Computed values

TiV2O6 in Cm was studied in HSE06, where its largest atomic moment equals 0.76 μB, its magnetisation equals 0.00 T and its lead of parallel spins over the best other order equals -5 meV per magnetic atom.
Within r2SCAN, V2O3 in C2/c is found to have a largest atomic moment of 1.37 μB, a magnetisation of 0.00 T, a size of the spin polarisation at Fermi level of 0.00 % and a lead of parallel spins over the best other order of -22 meV per magnetic atom. When V2O3 (C2/c) is measured, the ordered moment is 1.2 μB (monoclinic, for V, low-temperature insulating phase).
Within r2SCAN, CeNi₄Al in Cmmm (remark: the magnetic order is undecided) is found to have a largest atomic moment of 0.34 μB, a magnetisation of 0.05 T, a size of the spin polarisation at Fermi level of 39 % and a lead of parallel spins over the best other order of 1 meV per magnetic atom.
Gd4C2Cl5 in Immm was studied in r2SCAN, where its largest atomic moment equals 6.99 μB, its magnetisation equals 0.00 T, its size of the spin polarisation at Fermi level equals 0.00 % and its lead of parallel spins over the best other order equals -22 meV per magnetic atom.
Within r²SCAN+U, CaV₂O₄ in Fddd is found to have a largest atomic moment of 1.55 μB, a magnetisation of 0.00 T and a lead of parallel spins over the best other order of -2 meV per magnetic atom. Measurements on CaV2O4 (antiferromagnetic low-temperature phase, P21/c) find an ordered moment of 1.06 μB (for V, neutron powder diffraction).
Co3Al2B2 in Cmmm was studied in r2SCAN, where its largest atomic moment equals 0.84 μB, its magnetisation equals 0.39 T, its size of the spin polarisation at Fermi level equals 5 % and its lead of parallel spins over the best other order equals 22 meV per magnetic atom.
Within r²SCAN+U, MnB2O4 in Pbcn is found to have a largest atomic moment of 4.19 μB, a magnetisation of 0.00 T and a lead of parallel spins over the best other order of -1 meV per magnetic atom.
Within r2SCAN, Ni₄Rh₃ in I4/mmm is found to have a largest atomic moment of 0.96 μB, a magnetisation of 0.82 T, a size of the spin polarisation at Fermi level of 48 % and a lead of parallel spins over the best other order of 4 meV per magnetic atom.
Within r²SCAN+rVV10, Cu₃MnTe₄ in P-43m is found to have a largest atomic moment of 3.89 μB, a magnetisation of 0.00 T, a size of the spin polarisation at Fermi level of 0.00 % and a lead of parallel spins over the best other order of -10 meV per magnetic atom.
Within PBEsol, Mn₅SiB₂ in I4/mcm is found to have a largest atomic moment of 1.27 μB, a magnetisation of 1.00 T, a size of the spin polarisation at Fermi level of 18 % and a lead of parallel spins over the best other order of 18 meV per magnetic atom. As measured, it has a saturation moment per atom of 0.7662 μB (polycrystal, 5 K, SQUID magnetometry).
Within r²SCANh, Ce₂PbC₂ in C2/c (remark: the magnetic order is undecided) is found to have a largest atomic moment of 0.91 μB, a magnetisation of 0.00 T and a lead of parallel spins over the best other order of -8 meV per magnetic atom.
Within r2SCAN, η-W₆Fe₆C is found to have a largest atomic moment of 2.59 μB, a magnetisation of 0.98 T, a size of the spin polarisation at Fermi level of 17 % and a lead of parallel spins over the best other order of 104 meV per magnetic atom.